crystal & symmetry & case & observed & functional & remark & result \\
\hline
B1 indium mononitride & - & - & InN (P63mc): volume 15.39 Å³/atom (diffraction) & DFT-r2SCAN & - & cell volume per atom 12.6 Å3/atom \\
monoclinic CdHgSTe & Cm, no. 8 & [010]–[001] shear strain: +1.2% & - & DFT-PBEsol & without LO-TO splitting & highest optical phonon frequency at Γ 274 1/cm \\